DFT results

With PBEsol, we obtain for Ca8Cu (Fm-3m) a bulk modulus of 20 GPa.
Calculations on tetragonal VSi2 (I4/mmm, no. 139) with PET-OMat-S (machine-learned potential) yield a volume of 12.9 Å³/atom. In the lab, VSi2 (P6422) shows a volume of 12.82 Å³/atom (diffraction).
Calculations on orthorhombic Cr3Fe (Cmcm, no. 63) (-1.6% (001) biaxial strain) with r²SCAN yield a lattice constant a of 5.535 Å, a lattice constant b of 7.898 Å, a lattice constant c of 4.051 Å, a density of 7.945 g/cm³, a mean distance to the nearest neighbour of 2.401 Å and a shortest distance from Fe to its first shell of neighbours of 2.398 Å.
With PBEsol, we obtain for orthorhombic SrCd2YTe4 (Cmmm, no. 65) a volume of 30.5 Å³/atom.
Calculations on tetragonal ordered Mg0.5Zn0.5O (I4_1/amd, no. 141) (at the lattice parameters of CdZnO2) with PBEsol yield a computed smallest direct gap of 1.783 eV. As measured, Mg0.5Zn0.5O (alloy, P63mc) has a band gap of 4.5 eV (film).
Calculations on hexagonal GdTiO3 (P6_3/mmc, no. 194) with r²SCAN yield a magnetic moment of 1.44 μB/atom. As measured, GdTiO3 (Pnma) has a saturation moment per atom of 1.2 μB (single crystal, magnetometry).
With HSE06, we obtain for Cs3Rb2AuSbP (R3m) an electron effective mass of 0.22 m_e.
With PET-OMat-S (machine-learned potential), we obtain for FeTi2Te4 (C2/m) a lowest optical phonon at the zone centre (negative if imaginary) of 58.36 cm⁻¹.